HfSSe (P3m1) by rev-vdW-DF2 => ΔH_f -1.60 eV atom⁻¹
YGaAl4N6 (Cm), on the lattice of ScGaAl4N6 by revPBE (remark: doubtful) => hole effective mass (harmonic mean over directions) 2.574 m_0
RhCo2Ni (P3m1) by PBE => DOS within ~0.2 eV of E_F 1.124 states/eV per atom, mean Fermi speed 2.903 10⁵ m/s, spin polarisation near the Fermi level -47.93 %, largest on-site spin moment 1.773 μB, polarization-averaged intraband plasma energy 5.711 eV, intraband plasma frequency ω_p (E ∥ ab) 6.205 eV
Mo4S4Se3Te (P3m1) by GFN1-xTB (tight binding) (remark: doubtful: it relaxed to a cell whose proportions differ from the given one's by over 8%) => bulk modulus B_0 52 GPa
InN (F-43m) by PBE => Vickers hardness H_V from an empirical formula 7.729 GPa, aggregate compressional wave velocity V_P 5.342 km s⁻¹, transverse sound velocity v_t of the polycrystalline aggregate 2.779 km s⁻¹, θ_D from the mean sound velocity 366.4 K; vs experiment: InN (P63mc): Debye temperature = 660 K (calorimetric, fit over narrow temperature range, heat capacity Debye fit); InN (wurtzite, P63mc): Knoop hardness = 1140 kgf/mm²
α-gallium(III) nitride by HSE06 => computed smallest valence-to-conduction band gap at the same k-point 2.763 eV; vs experiment: band gap = 3.4 eV (hexagonal)
NiFeSSe (#25), (001) in-plane biaxial strain of -1% by rev-vdW-DF2 => unit-cell parameter a 3.637 Å, b-axis lattice constant 3.651 Å, cell length c 5.140 Å, density 5.487 g/cc, average distance from each atom to its closest neighbor 2.240 Å, d_min(Fe–first shell) 2.203 Å
GeSiN2O (#4) by PBE => ΔH_f -1.09 eV atom⁻¹
B2 PdMn (#221) by WC (remark: not the ground state) => DOS within ~0.2 eV of E_F 0.568 states/eV per atom, spin polarisation near the Fermi level -51.90 %, largest on-site spin moment 3.962 μB; vs experiment: PdMn (CuAuI type, P4/mmm): ordered moment = 4.4 μB (for Mn, 298 K, neutron diffraction)
ZrPtSe4 (P2/m), at 3 GPa by PBE+D3(BJ) => unit-cell parameter a 5.692 Å, b-axis lattice constant 3.725 Å, cell length c 5.897 Å, density 8.012 g/cc, average distance from each atom to its closest neighbor 2.575 Å, d_min(Se–first shell) 2.537 Å
dolomite-type BaB2TiO6 by PBEsol => static relative permittivity 18.1; vs experiment: static permittivity = 11.5 (ceramic, at microwave frequency)
titanium aluminide (#129) by WC => DOS within ~0.2 eV of E_F 0.928 states/eV per atom, mean Fermi speed 2.650 10⁵ m/s
zinc blende indium(III) antimonide, -1% axial strain in the [110] direction by PBE+D3 => V/N 35.8 Å³ per atom; vs experiment: unstrained InSb (F-43m): volume = 34.12 Å³/atom (diffraction)
Y2ScInN4 (I-4m2) by PET-MAD-S 1.6 (machine-learned potential) => bulk modulus B_0 174 GPa
ReMoS4 (#187) by PBE+D3(BJ) => V/N 17.0 Å³ per atom
Fe2Na3F7 (#139) by PBE+U => unit-cell parameter a 4.173 Å, cell length c 19.48 Å
hcp palladium (#194) by PBEsol => mean Fermi speed 2.508 10⁵ m/s, G_VRH 42.23 GPa, polycrystalline Young's modulus (Hill) 118.5 GPa, single-crystal elastic constant C11 274.0 GPa, single-crystal elastic constant C12 194.4 GPa, single-crystal elastic constant C13 146.1 GPa; vs experiment: Pd (Fm-3m): shear modulus = 43 GPa (polycrystal, coarse-grained, fully dense), Young's modulus = 124 GPa (298 K)
platinum(IV) sulfide, 2D slab by r2SCAN+SOC => IP 6.59 eV
RbCdSb (P4/nmm) by r2SCAN => lowest optical-branch frequency at the BZ center (negative for an imaginary mode) 35.48 cm⁻¹
V2CN (P4/mmm), -2.4% biaxial strain in the (110) plane by PBE => DOS within ~0.2 eV of E_F 0.640 states/eV per atom, mean Fermi speed 4.647 10⁵ m/s, energy relative to the unstrained structure 25.14 meV atom⁻¹, direction-averaged in-plane stress σ_ip (positive for tension) -20.05 GPa
Sc3TiO6 (P-62m) by HSEsol => total magnetic moment per atom 0.10 Bohr magnetons per atom
Co12WNb3 (#123) by PET-OMat-S (machine-learned potential) => V/N 12.0 Å³ per atom
NbZrPb2O6 (#123) by MACE-MPA-0 (machine-learned potential) => ΔH_f -2.30 eV atom⁻¹
CuO (P42/mmc), -2% uniaxial strain along [110] by PET-MAD-S 1.6 (machine-learned potential) (remark: without LO-TO splitting) => highest phonon wavenumber at q = 0 (without LO–TO splitting) 544 cm⁻¹; vs experiment: unstrained CuO (monoclinic tenorite, C2/c): highest zone-centre phonon = 633.5 cm⁻¹ (powder, in situ Raman)
MoW2S6O3 (#65), under an applied pressure of 3 GPa by PBEsol => DOS within ~0.4 eV of E_F 0.301 states/eV per atom
Tl2ClI (R-3m) by LDA => V/N 33.7 Å³ per atom
MoW2HfN4 (#156) by PBE => unit-cell parameter a 2.899 Å, cell length c 11.62 Å, density 13.70 g/cc, average distance from each atom to its closest neighbor 2.197 Å, d_min(Hf–first shell) 2.264 Å, longest Hf bond length in the first coordination shell 2.280 Å
BiBa2SbO6 (#225), +2.4% (001) biaxial strain, out-of-plane dimension fixed by PBE => hole effective mass (harmonic mean over directions) 0.689 m_0, energy relative to the unstrained structure 14.96 meV atom⁻¹, direction-averaged in-plane stress σ_ip (positive for tension) 6.064 GPa
HfZr2TiO8 (Pm), +3.6% uniaxial strain along [100], other dimensions held by PBE => hole effective mass (harmonic mean over directions) 3.126 m_0, energy relative to the unstrained structure 12.91 meV atom⁻¹, stress along the uniaxial loading direction (positive for tension) 5.666 GPa
In2PN (P3m1), at 3 GPa by PBEsol => V/N 19.5 Å³ per atom
GaYN2 (#156) by GW (G0W0@PBE) => computed E_g 1.76 eV
germanium monoselenide, 2D slab, both in-plane lattice constants changed by +1.5% by PBE => lowest optical-branch frequency at the BZ center (negative for an imaginary mode) 68.02 cm⁻¹